Calculated properties

compound & case & functional & result & observed \\
\hline
HfPtSe$_{3}$Te & P dopant on a Te site (next to 1 Hf and 2 Pt) in a sheet, 25% P-doped & PBEsol & density of states within about 0.4 eV of the Fermi level 0.180 states/eV per atom & - \\
bcc W & - & r2SCAN & density of states within about 0.4 eV of the Fermi level 0.418 states/eV per atom; Drude plasma energy (mean over directions) 7.667 eV; resistivity times mean free path, ρλ (mean over directions) 8.633 10⁻¹⁶ Ω m² & plasma energy 6.2 eV (295 K, Drude fit); W (Im-3m): product of resistivity and mean free path 10.1 10⁻¹⁶ Ω m² (film, by Fuchs' model, Fuchs-Sondheimer fit of resistivity against thickness) \\